| crystal | space group | system | functional | result | expt. |
|---|---|---|---|---|---|
| cubic Ba$_{2}$ZnTeO$_{6}$ | Fm$\bar{3}$m, #225 | biaxial ε$_{∥}$ = +2%, (001) plane | DFT-r2SCAN | electron effective mass m* 0.25 m0 | - |
| B3 hafnium nitride | - | biaxial ε$_{∥}$ = +2.4%, (001) plane | DFT-PBEsol | calculated electronic band gap 0.00 eV | unstrained HfN (Fm-3m): band gap = 0 eV (a metal, no gap) |
| Ag2PbGeO4 | P-3m1 | - | SevenNet-l3i5 (machine-learned potential) | c$_{44}$ 9.16 GPa | - |
| tetragonal Al$_{2}$AsSb | P4/mmm, #123 | under 4 GPa pressure | PET-OMAD-S (machine-learned potential) | lowest optical-branch frequency at the BZ center (negative for an imaginary mode) -81.30 cm⁻¹ | - |
| CsAu3Se2 | P-3m1 | -1.5% biaxial strain in the (10-10) plane | MACE-MPA-0+D3(BJ) (machine-learned potential) | lowest optical-branch frequency at the BZ center (negative for an imaginary mode) 33.38 cm⁻¹ | - |
| trigonal PdNi | P$\bar{3}$m1, #164 | - | DFT-PBEsol | ΔE$_{f}$ 0.09 eV per atom | - |
| α-quartz silica | - | biaxial ε$_{∥}$ = +1.5%, (11$\bar{2}$0) plane | non-SCC DFTB (tight binding) | V/N 12.7 Å³/atom | unstrained SiO2 (P3221): volume = 12.55 Å³/atom (diffraction) |
| monoclinic Ti$_{3}$VSi$_{4}$ | Pm, #6 | under 20 GPa pressure | DFT-PBEsol | longest Ti bond length in the first coordination shell 2.637 Å; ΔV/V$_{0}$ -9.592 % | - |